DFT results

Sr2TiSnO6 (space group P4/mmm) was studied in PBEsol, where its lattice constant a equals 5.622 Å, its lattice constant c equals 3.994 Å, its density equals 5.759 g/cm³, its mean distance to the nearest neighbour equals 2.130 Å, its shortest distance from O to its first shell of neighbours equals 1.937 Å and its longest distance from O to its first shell of neighbours equals 2.039 Å. Mg5Cd3S8 (space group P222) (+0.5% uniaxial strain along [100]) was studied in HSE06@PBE, where its theoretical band gap equals 3.40 eV. In the lab, CuCl (P63mc) shows a = 3.91, c = 6.42 Å (wurtzite, high-temperature phase). In the lab, CuCl (nantokite, F-43m) shows a density of 4.136 g/cm³ (298 K). Within PBE, wurtzite CuCl is found to have a lattice constant a of 3.819 Å, a lattice constant c of 6.321 Å, a density of 4.119 g/cm³, a mean distance to the nearest neighbour of 2.332 Å, a shortest distance from Cu to its first shell of neighbours of 2.332 Å and a longest distance from Cu to its first shell of neighbours of 2.355 Å. Within SCAN, FeCo2PtAl8 (space group P4/mmm, #123) (external pressure of 4 GPa) is found to have a volume of 14.7 Å³/atom. Within revPBE, Cs2TlMnH6 (space group Fm-3m, #225) is found to have a theoretical band gap of 0.00 eV. In2PSb (space group R3m, #160) was studied in PET-MAD-S 1.6 (machine-learned potential), where its shear modulus (Hill average) equals 23.09 GPa, its Young's modulus (Hill average) equals 60.26 GPa, its elastic constant C11 equals 84.60 GPa, its elastic constant C12 equals 34.69 GPa, its elastic constant C13 equals 31.78 GPa and its elastic constant C33 equals 97.81 GPa. HfAuTeSe (space group R3m) (at 8 GPa) was studied in PBEsol, where its theoretical band gap equals 0.00 eV. HfZrGe2O8 (space group I-4m2, #119) was studied in SevenNet-0+D3(BJ) (machine-learned potential), where its elastic constant C44 equals 73.17 GPa, its Poisson's ratio (Hill average) equals 0.321, its longitudinal speed of sound in a polycrystal equals 6.966 km/s, its transverse speed of sound in a polycrystal equals 3.576 km/s and its elastic Debye temperature equals 522.7 K. CdSnS2 (space group R-3m) was studied in PET-OMat-S (machine-learned potential) (remark: without LO-TO splitting), where its top optical phonon equals 220 cm-1. Within PBEsol, a two-dimensional (2D) nanosheet of WSTe (biaxially strained in plane by +1%) is found to have a theoretical band gap of 1.15 eV. Within PBE, ScZnInO4 (space group R3m, #160) ((0001) plane strained biaxially by +2%, remaining dimensions unchanged) is found to have a mean distance to the nearest neighbour of 2.082 Å, a shortest distance from Zn to its first shell of neighbours of 2.013 Å and a longest distance from Zn to its first shell of neighbours of 2.099 Å. CdCu3S4 (space group P3m1, #156) was studied in PET-MAD-S 1.6 (machine-learned potential), where its bulk modulus equals 79 GPa. As measured, AlN (F-43m) has a smallest direct gap of 5.93 eV (film, spectroscopic ellipsometry). rock-salt AlN was studied in SCAN, where its theoretical smallest direct gap equals 6.495 eV. Ni2Ag3Cu2Ga (space group Pmmm, #47) (external pressure of 12 GPa) was studied in WC, where its density of states at the Fermi level equals 0.276 states/eV per atom. Measurements on Ba0.5Sr0.5TiO3 (alloy, Pm-3m) find an optical gap of 3.05 eV (film, spin-coated at 5500 rpm on Si(100), annealed 850 C, reflectance Tauc plot). BaSrTi2O6 (space group Amm2, #38) (uniaxial [001] strain of -3%) was studied in WC, where its theoretical band gap equals 1.67 eV. 3R-MoSe2 ((0001) in-plane biaxial strain of -0.5%) was studied in rev-vdW-DF2, where its energy relative to the unstrained cell equals 0.746 meV/atom and its mean in-plane stress, positive in tension equals -1.066 GPa. Within PBE, MoFe (space group Cmme) (+2% uniaxial strain along [100]) is found to have a theoretical band gap of 0.00 eV. Within SevenNet-0 (machine-learned potential), CuNiAl3 (space group P3m1, #156) is found to have an elastic constant C44 of 29.39 GPa, a Poisson's ratio (Hill average) of 0.376, a longitudinal speed of sound in a polycrystal of 6.065 km/s, a transverse speed of sound in a polycrystal of 2.708 km/s and an elastic Debye temperature of 374.0 K. Within r2SCAN, CdZn3O4 (space group Amm2) is found to have a hole mass (harmonic mean over directions) of 0.412 m_e. Experiment gives Si3N4 (P63/m) a volume of 10.42 Å³/atom (diffraction). Within PET-MAD-S 1.6 (machine-learned potential), beta-Si3N4 (space group P63/m) is found to have a volume of 10.4 Å³/atom. Na6NiO4 (space group Cmc21, #36) was studied in PBE+U, where its volume equals 13.6 Å³/atom. Within GFN1-xTB (tight binding), zinc-blende AlP (space group F-43m, #216) ((110) in-plane biaxial strain of +1.2%) is found to have a lowest optical phonon at the zone centre (negative if imaginary) of 352.4 cm⁻¹. Within PBEsol, CsCdF2I (space group Pmmm, #47) is found to have a hole mass (harmonic mean over directions) of 0.704 m_e. Measurements on unstrained SiC (6-layer polytype, P63mc) find a volume of 10.36 Å³/atom (diffraction). Within PBE, moissanite-6H (SiC) ((0001) in-plane biaxial strain of +0.5%) is found to have a volume of 10.6 Å³/atom. In2AlP2As (space group I-4m2) was studied in PBE, where its theoretical smallest direct gap equals 0.938 eV. GaLuO3 (space group R-3, #148) was studied in r2SCAN+D4, where its energy of formation equals -2.94 eV/atom. HfW2CN2 (space group P3m1, #156) (external pressure of 6 GPa) was studied in PET-OMat-S (machine-learned potential), where its volume equals 10.7 Å³/atom. PbRuO4 (space group Cmmm, #65) (external pressure of 8 GPa) was studied in PBE, where its volume equals 12.3 Å³/atom. Hf3ZrSe8 (space group P-4m2, #115) was studied in TPSS (remark: doubtful: it includes the strain energy of another functional's geometry), where its energy of formation equals -1.09 eV/atom. Within LDA, InGa2AlO6 (space group Cm, #8) is found to have a theoretical band gap of 2.18 eV. Pb3Cd3STe5 (space group Pmmm, #47) was studied in PBE, where its energy of formation equals -0.30 eV/atom. LuRhCo (space group Imma, #74) ((001) in-plane biaxial strain of +1.5%) was studied in PBEsol, where its volume equals 15.5 Å³/atom.